Calculated properties

When RbNaIn2Br8 (I-4m2) is calculated with r2SCAN+rVV10 shifted to the HSE06 gap, the refractive index in the long-wavelength limit is 1.73, the optical permittivity ε_opt is 2.98, the RI at 589 nm is 1.77, the zero-frequency electronic birefringence Δn(0) is 0.074, the birefringence at a wavelength of 589 nm is 0.087 and the νd is 23.

We ran r2SCAN shifted to the HSE06 gap on Ra2ZnIrO6 (Fm-3m) and found that its refractive index in the long-wavelength limit is 2.55, its optical permittivity ε_opt is 6.52, its RI at 589 nm is 3.34, its optical absorption edge at 1 μm⁻¹ (direct transitions only) is 2.00 eV, its calculated absorption onset energy minus bandgap is 0.16 eV and its optical absorption edge at 10 μm⁻¹ (direct transitions only) is 2.24 eV.

We ran r2SCAN shifted to the HSE06 gap on Na2PbHf3O8 (R3m) and found that its refractive index in the long-wavelength limit is 1.94, its optical permittivity ε_opt is 3.75, its RI at 589 nm is 1.98, its zero-frequency electronic birefringence Δn(0) is 0.108, its birefringence at a wavelength of 589 nm is 0.115 and its νd is 31.

When BaCeAlS4 (P21/m) is calculated with r2SCAN+rVV10 shifted to the HSE06 gap, the refractive index in the long-wavelength limit is 2.15, the optical permittivity ε_opt is 4.61, the RI at 589 nm is 2.21, the zero-frequency electronic birefringence Δn(0) is 0.044, the birefringence at a wavelength of 589 nm is 0.041 and the νd is 24.

We ran r2SCAN shifted to the HSE06 gap on Cs2K2IrO6 (C2/m) and found that its refractive index in the long-wavelength limit is 2.43, its optical permittivity ε_opt is 5.92, its RI at 589 nm is 2.06, its zero-frequency electronic birefringence Δn(0) is 0.384, its birefringence at a wavelength of 589 nm is 0.742 and its optical absorption edge at 1 μm⁻¹ (direct transitions only) is 1.43 eV.

When BaFeF5 (P21/c) is calculated with r2SCAN+U shifted to the HSE06 gap, the refractive index in the long-wavelength limit is 1.54, the optical permittivity ε_opt is 2.36, the RI at 589 nm is 1.55, the zero-frequency electronic birefringence Δn(0) is 0.029, the birefringence at a wavelength of 589 nm is 0.031 and the νd is 52.

When Hf2(CN2)N2 (P-3m1) is calculated with r2SCAN shifted to the HSE06 gap, the refractive index in the long-wavelength limit is 2.39, the optical permittivity ε_opt is 5.72, the RI at 589 nm is 2.47, the zero-frequency electronic birefringence Δn(0) is 0.343, the birefringence at a wavelength of 589 nm is 0.386 and the νd is 24.

When Ag5(PO4)Se (P4/nmm) is calculated with r2SCAN shifted to the HSE06 gap, the refractive index in the long-wavelength limit is 2.41, the optical permittivity ε_opt is 5.79, the RI at 589 nm is 2.63, the zero-frequency electronic birefringence Δn(0) is 0.097, the birefringence at a wavelength of 589 nm is 0.125 and the optical absorption edge at 1 μm⁻¹ (direct transitions only) is 1.72 eV.

When Co3(BO3)(PO4) (Cm) is calculated with r2SCAN+U shifted to the HSE06 gap, the refractive index in the long-wavelength limit is 1.75, the optical permittivity ε_opt is 3.08, the RI at 589 nm is 1.78, the zero-frequency electronic birefringence Δn(0) is 0.031, the birefringence at a wavelength of 589 nm is 0.034 and the νd is 46.

Experimentally, GeS (Pnma) has a refractive index of 3.5 (single crystal, 298 K, zero-frequency limit, electronic part only) and an electronic permittivity of 14.8 (along c). We ran r2SCAN+rVV10 shifted to the HSE06 gap on GeS (P21/m) and found that its refractive index in the long-wavelength limit is 3.67, its optical permittivity ε_opt is 13.5, its RI at 589 nm is 4.46, its zero-frequency electronic birefringence Δn(0) is 1.112, its birefringence at a wavelength of 589 nm is 2.555 and its optical absorption edge at 1 μm⁻¹ (direct transitions only) is 0.83 eV.

When NH4LaCl4 (I41/a) is calculated with r2SCAN shifted to the HSE06 gap, the refractive index in the long-wavelength limit is 1.71, the optical permittivity ε_opt is 2.94, the RI at 589 nm is 1.74, the zero-frequency electronic birefringence Δn(0) is 0.005, the birefringence at a wavelength of 589 nm is 0.007 and the νd is 43.

When InCrTeO6 (P-31c) is calculated with r2SCAN+U shifted to the HSE06 gap, the refractive index in the long-wavelength limit is 2.01, the optical permittivity ε_opt is 4.05, the RI at 589 nm is 2.06, the zero-frequency electronic birefringence Δn(0) is 0.112, the birefringence at a wavelength of 589 nm is 0.122 and the νd is 31.

When SrPu2H8 (C2/m) is calculated with r2SCAN shifted to the HSE06 gap, the refractive index in the long-wavelength limit is 2.38, the optical permittivity ε_opt is 5.65, the RI at 589 nm is 2.55, the zero-frequency electronic birefringence Δn(0) is 0.119, the birefringence at a wavelength of 589 nm is 0.190 and the optical absorption edge at 1 μm⁻¹ (direct transitions only) is 2.78 eV.

We ran r2SCAN+rVV10 shifted to the HSE06 gap on C13H12ClN3O3S (P-1) and found that its refractive index in the long-wavelength limit is 1.80, its optical permittivity ε_opt is 3.23, its RI at 589 nm is 1.85, its zero-frequency electronic birefringence Δn(0) is 0.192, its birefringence at a wavelength of 589 nm is 0.215 and its νd is 20.

We ran r2SCAN shifted to the HSE06 gap on Ra3RhO6 (C2/m) and found that its refractive index in the long-wavelength limit is 2.57, its optical permittivity ε_opt is 6.61, its RI at 589 nm is 3.61, its zero-frequency electronic birefringence Δn(0) is 0.103, its birefringence at a wavelength of 589 nm is 0.637 and its optical absorption edge at 1 μm⁻¹ (direct transitions only) is 1.69 eV.

We ran r2SCAN+rVV10 shifted to the HSE06 gap on Cs2AgCmI6 (Fm-3m) and found that its refractive index in the long-wavelength limit is 1.97, its optical permittivity ε_opt is 3.88, its RI at 589 nm is 2.04, its νd is 20, its optical absorption edge at 1 μm⁻¹ (direct transitions only) is 3.88 eV and its calculated absorption onset energy minus bandgap is 0.60 eV.

We ran r2SCAN shifted to the HSE06 gap on Ag3Hf2F14 (P-1) and found that its refractive index in the long-wavelength limit is 1.75, its optical permittivity ε_opt is 3.05, its RI at 589 nm is 1.87, its zero-frequency electronic birefringence Δn(0) is 0.387, its birefringence at a wavelength of 589 nm is 0.594 and its νd is 5.5.

We ran r2SCAN+rVV10 shifted to the HSE06 gap on SrCaSn2Br8 (P2/m) and found that its refractive index in the long-wavelength limit is 2.03, its optical permittivity ε_opt is 4.14, its RI at 589 nm is 2.13, its zero-frequency electronic birefringence Δn(0) is 0.052, its birefringence at a wavelength of 589 nm is 0.057 and its νd is 15.

We ran r2SCAN shifted to the HSE06 gap on Rb2Ag(SCN)3 (P21/c) and found that its refractive index in the long-wavelength limit is 1.80, its optical permittivity ε_opt is 3.25, its RI at 589 nm is 1.85, its zero-frequency electronic birefringence Δn(0) is 0.046, its birefringence at a wavelength of 589 nm is 0.054 and its νd is 23.

When CdCl2·2H2O (C2/m) is calculated with r2SCAN+rVV10 shifted to the HSE06 gap, the refractive index in the long-wavelength limit is 1.66, the optical permittivity ε_opt is 2.77, the RI at 589 nm is 1.68, the zero-frequency electronic birefringence Δn(0) is 0.090, the birefringence at a wavelength of 589 nm is 0.096 and the νd is 47.

When RaAu2O4 (I41/a) is calculated with r2SCAN shifted to the HSE06 gap, the refractive index in the long-wavelength limit is 2.32, the optical permittivity ε_opt is 5.39, the RI at 589 nm is 2.43, the zero-frequency electronic birefringence Δn(0) is 0.230, the birefringence at a wavelength of 589 nm is 0.273 and the νd is 15.

When Y3CoO6 (Cmc21) is calculated with r2SCAN+U shifted to the HSE06 gap, the refractive index in the long-wavelength limit is 1.99, the optical permittivity ε_opt is 3.96, the RI at 589 nm is 2.05, the zero-frequency electronic birefringence Δn(0) is 0.108, the birefringence at a wavelength of 589 nm is 0.132 and the νd is 23.

When MnF5 (Pnma) is calculated with r2SCAN+U+rVV10 shifted to the HSE06 gap, the refractive index in the long-wavelength limit is 1.92, the optical permittivity ε_opt is 3.68, the RI at 589 nm is 2.27, the zero-frequency electronic birefringence Δn(0) is 0.330, the birefringence at a wavelength of 589 nm is 0.609 and the optical absorption edge at 1 μm⁻¹ (direct transitions only) is 2.18 eV.

When K2BeSe2 (Ibam) is calculated with r2SCAN+rVV10 shifted to the HSE06 gap, the refractive index in the long-wavelength limit is 2.01, the optical permittivity ε_opt is 4.05, the RI at 589 nm is 2.09, the zero-frequency electronic birefringence Δn(0) is 0.068, the birefringence at a wavelength of 589 nm is 0.076 and the νd is 19.